First-principles data

trigonal Ga2Al2N3As (P3m1), +1% biaxial strain in the (0001) plane / r²SCAN / lattice constant a: 3.351 Å / lattice constant c: 11.03 Å / density: 4.805 g/cm³ / mean distance to the nearest neighbour: 1.996 Å / shortest distance from As to its first shell of neighbours: 2.294 Å / longest distance from As to its first shell of neighbours: 2.476 Å
CaLa2Co2 (P2/m) / r²SCAN / lattice constant a: 3.895 Å / lattice constant b: 3.969 Å / lattice constant c: 9.019 Å / density: 5.314 g/cm³ / mean distance to the nearest neighbour: 2.859 Å / mean distance from Co to its 9 nearest neighbours: 2.906 Å
rhombohedral potassium metaniobate (R3m), +2% biaxial strain in the (0001) plane / r²SCAN / lattice constant a: 5.794 Å / lattice constant c: 6.920 Å / density: 4.457 g/cm³ / mean distance to the nearest neighbour: 2.062 Å / shortest distance from O to its first shell of neighbours: 1.887 Å / longest distance from O to its first shell of neighbours: 2.190 Å [experiment: unstrained KNbO3 (Amm2): density = 4630 kg/m³ (single crystal)]
double perovskite Ba2ScTaO6 / r²SCAN / lattice constant a: 8.237 Å / density: 7.091 g/cm³ / mean distance to the nearest neighbour: 2.193 Å / mean distance from Ba to its 12 nearest neighbours: 2.913 Å [experiment: a = 8.231 Å (X-ray powder diffraction)]
Pb2SnS3 (Immm), +1.5% biaxial strain in the (010) plane / HSE / lattice constant a: 4.246 Å / lattice constant b: 5.900 Å / lattice constant c: 12.75 Å / density: 6.544 g/cm³ / mean distance to the nearest neighbour: 2.950 Å / shortest distance from Pb to its first shell of neighbours: 2.951 Å
MoCl6 (P-31m) / HSE06+D3 / lattice constant a: 6.214 Å / lattice constant c: 5.695 Å / density: 2.691 g/cm³ / mean distance to the nearest neighbour: 2.277 Å / shortest distance from Mo to its first shell of neighbours: 2.277 Å / longest distance from Mo to its first shell of neighbours: 2.277 Å
tetragonal Ca3AsIBr2 (P4/mmm) / r²SCAN / lattice constant a: 6.103 Å / lattice constant c: 5.888 Å / density: 3.648 g/cm³ / mean distance to the nearest neighbour: 2.959 Å
monoclinic Cu2NiSiO4 (P2/m), +0.8% uniaxial strain along [001] / HSE / lattice constant a: 5.110 Å / lattice constant b: 2.813 Å / lattice constant c: 5.955 Å / density: 5.713 g/cm³ / mean distance to the nearest neighbour: 1.834 Å / shortest distance from Cu to its first shell of neighbours: 1.858 Å
monoclinic LiBeN (P2_1/c) / r²SCAN / lattice constant a: 4.510 Å / lattice constant b: 4.711 Å / lattice constant c: 5.775 Å / density: 1.984 g/cm³ / mean distance to the nearest neighbour: 1.765 Å / β of the conventional cell: 125.1 °
TaVSn2 (I4mm), at 1 GPa / r²SCAN / lattice constant a: 3.313 Å / lattice constant c: 14.99 Å / density: 9.470 g/cm³ / mean distance to the nearest neighbour: 2.765 Å / shortest distance from Sn to its first shell of neighbours: 2.840 Å / longest distance from Sn to its first shell of neighbours: 3.313 Å
rhombohedral TaS2 (tantalum disulphide) (R-3m) / r²SCAN+D3(BJ) / lattice constant a: 3.362 Å / lattice constant c: 18.13 Å / density: 6.879 g/cm³ / mean distance to the nearest neighbour: 2.464 Å / shortest distance from S to its first shell of neighbours: 2.464 Å / longest distance from S to its first shell of neighbours: 2.464 Å [experiment: TaS2 (trigonal): density = 7.16 g/cm³ (powder, x-ray diffraction)]
tetragonal ordered ZnIn0.5Ga0.5 (P4/mmm) / r²SCAN (remark: doubtful: the k-mesh, or the interpolation on it, may be too coarse) / lattice constant a: 3.013 Å / lattice constant c: 7.991 Å